{"compound": "lanthanum oxytelluride", "space_group": "P3̄m1, #164", "system": "spin polarization neglected", "experiment": "La2O2Te (I4/mmm): volume 22.13 Å³/atom (diffraction)", "method": "r²SCAN", "cell volume per atom [Å^3/atom]": 22.7}